According to rigid-ion Morse (force field), cubic Ni4SiGeO8 (F-43m) (-4.5% biaxial strain parallel to (001)) has a V/N of 9.4 Å^3/atom. At the rSCAN level, orthorhombic FeTeSe (Pmn21) shows a reciprocal of the direction-averaged inverse hole effective mass of 0.524 m_e. According to LDA, trigonal GaAl5P3As3 (P3m1) (+2% biaxial strain parallel to (0001)) has an electron band mass of 0.15 m_e. According to PBE, tetragonal Ti2CO2 (I-4m2) (at 8 GPa) has a theoretical lowest direct band-gap energy E_dir of 0.761 eV. At the SevenNet-0 (machine-learned potential) level, perovskite CsCdF3 (-2% biaxial strain parallel to (001)) shows a lowest optical phonon frequency at Γ (imaginary shown as negative) of 73.78 1/cm. According to PBE, Ru2CTe (Pmn21) (+1.6% biaxial strain in the (001) plane) has a V/N of 15.8 Å^3/atom. At the PBE level, trigonal InGaAlSb3 (P3m1) shows a V/N of 32.0 Å^3/atom. According to PBE, Cs4IrPtF12 (P-3m1) has a magnetic moment per atom of 0.06 μB/atom. At the r²SCAN level, Ca2TiVO6 (P4/mmm) shows a formation energy from the elements of -3.22 eV atom⁻¹. According to PBE, SrPbNb2O6 (P4/mmm) (+2% uniaxial strain along [001], other dimensions held) has an average nearest-neighbour interatomic distance of 2.211 angstrom, a minimum first-shell coordination distance d_min of O of 2.033 angstrom and a d_max from O to its first coordination shell of 2.117 angstrom. At the r²SCAN level, Pb8Se7Te (C2/m) (-2% biaxial strain in the (100) plane) shows an a of 15.49 angstrom, a b-axis lattice constant of 8.622 angstrom, a c-axis lattice parameter of 7.473 angstrom, a calculated density of 8.214 g/cm³, an average nearest-neighbour interatomic distance of 3.072 angstrom and a minimum first-shell coordination distance d_min of Te of 3.176 angstrom. According to CHGNet 0.3.0 (machine-learned potential), cubic Ba4Bi3 (I-43d) (+0.75% biaxial strain parallel to (111)) has an E_strained − E_unstrained of 0.341 meV atom⁻¹ and a direction-averaged in-plane stress σ_ip (positive for tension) of 0.150 GPa. At the PBE level, monoclinic AuCuPb4Sn4 (C2) shows an a of 6.828 angstrom, a b-axis lattice constant of 11.92 angstrom, a c-axis lattice parameter of 6.737 angstrom, a calculated density of 9.473 g/cm³, an average nearest-neighbour interatomic distance of 2.858 angstrom and a lattice parameter β (conventional cell) of 90.16 degrees. At the PBEsol level, a free-standing 2D crystal of SnSeTe shows an average DOS within approximately ±0.2 eV of the Fermi level of 0.399 states/eV per atom. At the LDA level, Sc2InAl3Mg3O12 (Cm) (remark: doubtful: it includes the strain energy of another functional's geometry) shows a formation energy from the elements of -3.12 eV atom⁻¹. According to MACE-MPA-0 (machine-learned potential), monoclinic TiPt7Si8 (Pm) has a lowest optical phonon frequency at Γ (imaginary shown as negative) of 38.14 1/cm. At the PET-OMAD-S (machine-learned potential) level, cubic NiSi2 (Fm-3m) (under uniaxial strain of -1% in the [001] direction) shows a V/N of 13.0 Å^3/atom. Measurements on unstrained NiSi2 (Fm-3m) find a volume of 13.17 Å³/atom (diffraction). According to PBE, hexagonal Nb4Fe5Co3 (P63/mmc) has a largest on-site spin moment of 1.460 μB. At the PET-OMAD-S (machine-learned potential) level, Ti3C2Ge MAX phase shows a formation energy from the elements of -0.95 eV atom⁻¹. At the PBEsol level, tetragonal Ba2InNbO6 (P4/mmm) (+3% biaxial strain parallel to (001)) shows an ε_⊥ (normal to the (001) plane) of -1.872 %. At the WC level, rhombohedral LuAl3O6 (R3) shows a theoretical lowest direct band-gap energy E_dir of 4.960 eV. At the PBE0 level, trigonal Ge5Si (P3m1) shows a theoretical band gap of 1.65 eV. According to PBE, zinc-blende SnGe has an electronic density of states at the Fermi level N(E_F) of 0.017 states/eV per atom. According to PBE, monoclinic MgZn3O4 (Cm) (under uniaxial strain of +2% in the [001] direction) has a V/N of 12.4 Å^3/atom. At the r²SCAN level, AuAgPb3 (C2) shows a minimum first-shell coordination distance d_min of Pb of 2.892 angstrom and a d_max from Pb to its first coordination shell of 3.708 angstrom. At the PW91 level, tetragonal NaGdGa6 (P4/mmm) (-3% biaxial strain parallel to (110)) shows a magnetic moment per atom of 0.88 μB/atom. According to PBE+D3(BJ), trigonal HfTiO4 (P-3m1) has a Voigt–Reuss–Hill shear modulus of 38.03 GPa, a VRH Young's modulus of 96.15 GPa, a c11 of 339.5 GPa, a c12 of 89.07 GPa and a c13 of 8.43 GPa. At the MACE-MPA-0+D3(BJ) (machine-learned potential) level, cubic K2SnBr6 (Fm-3m) (+0.75% biaxial strain parallel to (001)) shows a V/N of 32.6 Å^3/atom. At the PBE level, monoclinic HfNb3Si4 (Pm) shows an average of the 7 shortest interatomic distances from the Nb site of 2.677 angstrom. At the PBE level, tetragonal ZrSiO4 (P4/nbm) (+3% [100]/[001] shear strain) (remark: doubtful) shows an electron band mass of 2.08 m_e. According to LDA, monoclinic In2GaYN4 (Pm) (at 6 GPa) has a reciprocal of the direction-averaged inverse hole effective mass of 1.776 m_e. At the PBE+D3(BJ) level, WMoS2Se2 (P-6m2) shows a V/N of 18.5 Å^3/atom.